Ir6 La4 O19 (space group I23, no. 197); r²SCAN; maximum magnetic moment on an individual atom: 0.62 μB; volume magnetization μ$_{0M}$: 0.06 T; magnetic energy difference ΔE = E$_{other}$ − E$_{FM}$ (lowest-energy other order): -8 meV per magnetic atom
Cu4CdP10 (space group R3m); r²SCAN; compression modulus: 45 GPa
Co1 Ge1 Tb1 (space group Pnma, no. 62); r²SCAN (remark: 4f moments left out); maximum magnetic moment on an individual atom: 1.37 μB; volume magnetization μ$_{0M}$: 0.00 T; absolute value of the spin polarization at E$_{F}$: 0.00 %; magnetic energy difference ΔE = E$_{other}$ − E$_{FM}$ (lowest-energy other order): -68 meV per magnetic atom
C15 HfNi2 (space group Fd-3m), (211) surface, no spin; r²SCAN; work function: 4.24 eV
Ag1 Al1 Mg2 Se4 (space group I-42m, no. 121), (102)-oriented surface; r²SCAN; specific surface energy: 0.51 J m⁻²
Na2SnO2 (space group P-1); G0W0 with spin-orbit coupling; calculated VBM–CBM gap: 2.87 eV
Nb4ZnSi (space group P4/mcc); r²SCAN; compression modulus: 185 GPa
monoclinic Ga$_{2}$S$_{3}$ (space group Cc, no. 9); HSE06; calculated smallest direct band-gap energy E$_{g}$,dir: 3.12 eV; calculated E$_{g}$ (with SOC): 3.11 eV; vs experiment: band gap = 2.8 eV
B1 Cu1 S1 Se1 (space group Cc, no. 9); r²SCAN; ρ$_{calc}$: 4.99 g/cm³; energy above the convex hull of competing phases: 35 meV/atom; atomization energy per atom: 4.20 eV/atom
Fe2P-type Pd$_{2}$Ge, (30-32)-oriented surface; r²SCAN; work function: 4.65 eV
Ga4 Hg1 Sb4 Te1 (space group Pmn2$_{1}$, no. 31); HSE06+D3; calculated VBM–CBM gap: 0.82 eV
Ca2 O3 Sr1 (space group P-3m1, no. 164), interstitial copper atom (Cu$_{\mathrm{i}}$); r2SCAN, against HSE06's band edges; distance of the deepest charge transition level from the closer band edge: 1.17 eV
Sc3ZrGe3 (space group R3c); r²SCAN; shear modulus μ: 55 GPa; Young's modulus: 137 GPa
Y3BiTe2 (space group P-3m1); r2SCAN+rVV10; ΔH$_{f}$: -1.42 eV/atom
Ca1 F4 Zn1 (space group I4$_{1}$/a, no. 88); HSEsol; calculated smallest direct band-gap energy E$_{g}$,dir: 7.70 eV; ρ$_{calc}$: 4.04 g/cm³; energy above the convex hull of competing phases: 13 meV/atom
As8 Ba8 F8 Li1 Zn7 (space group I-4m2, no. 119); r2SCANh; ρ$_{calc}$: 5.60 g/cm³; energy above the convex hull of competing phases: 10 meV/atom
Ir1 Sr2 (space group P-3m1, no. 164), (0001)-oriented surface; r2SCAN+rVV10; specific surface energy: 0.21 J m⁻²
Ge1 O4 Sr2 (space group I4/mmm, no. 139); r2SCAN+U; compression modulus: 133 GPa
O4 Pb3 Sr1 (space group P-62c, no. 190); DD-r2SCANH with spin-orbit coupling; bandgap difference (lowest direct − fundamental, DD-r2SCANH): 0.00 eV
Bi16 Ge1 O40 S7 (space group P1, no. 1); HSE06; ΔH$_{f}$: -1.21 eV/atom
CrB-type ZrAl (space group Cmcm), (010) surface; learned potential, on a structure that it relaxed and DFT didn't; CO adsorption energy from a machine learning potential (structure relaxed with that potential, not DFT): -2.14 eV
Hg4 Mg1 S5 (space group I-4m2, no. 119), interstitial oxygen atom (O$_{\mathrm{i}}$); the study of a defect (r2SCAN+rVV10, against HSE06's band edges); defect formation energy (DFE) with E$_{F}$ at the center of the band gap, under defect-favoring growth conditions: 1.73 eV; formation energy of the interstitial with the Fermi level at midgap, referenced to the pure element: -0.94 eV
Be1 Cu2 Si1 Te4 (space group I-42m, no. 121), neutral silicon vacancy (V$_{\mathrm{Si}}$), Si-rich; r2SCAN+rVV10; E$_{form}$: 1.06 eV
Ga24 In1 Nb7 (space group P4/mmm, no. 123); r²SCAN; shear modulus μ: 61 GPa; Young's modulus: 156 GPa
Ag2HgSnTeS3 (space group Cm); r2SCAN+rVV10; volume: 26.1 Å³ per atom
Ba2 Bi1 (space group I4/mmm, no. 139); r2SCAN+rVV10; net magnetic moment μ: 0.00 μB per atom
Ce1 Ga2 Ni1 (space group Cmmm, no. 65); r²SCAN; ρ$_{calc}$: 7.41 g/cm³; energy above the convex hull of competing phases: -15 meV/atom; atomization energy per atom: 4.22 eV/atom; total density of states (TDOS) at E$_{F}$: 0.79 per eV per atom
Ag2 S1 Sn1 Te2 (space group Cmc2$_{1}$, no. 36), interstitial cadmium atom (Cd$_{\mathrm{i}}$); r2SCAN+rVV10, against HSE06's band edges; donor level below the CBM: 0.20 eV; distance of the deepest charge transition level from the closer band edge: 0.20 eV
C2 Si1 V5 (space group Cmcm, no. 63), (130)-oriented surface; r²SCAN; work function: 4.64 eV
C2 Hf8 O1 (space group C2/m, no. 12), carbon self-interstitial (C$_{\mathrm{i}}$); r²SCAN; C binding energy (one added atom): 1.41 eV; relaxation volume Ω$_{rel}$ of an interstitial carbon atom: 3.0 Å³; change in total magnetization of the cell upon insertion of one C atom: 0.00 μB
Ge1 Sc5 Te4 (space group I4/m, no. 87), (310)-oriented surface; r²SCAN; work function: 3.47 eV
Ba3Fe3SbSi2O14 (space group P321); HSE06 (remark: the magnetic order is undecided); maximum magnetic moment on an individual atom: 3.85 μB; volume magnetization μ$_{0M}$: 0.17 T; magnetic energy difference ΔE = E$_{other}$ − E$_{FM}$ (lowest-energy other order): -13 meV per magnetic atom; vs experiment: ordered moment = 4.26 μB (for Fe, 1.8 K, neutron powder diffraction)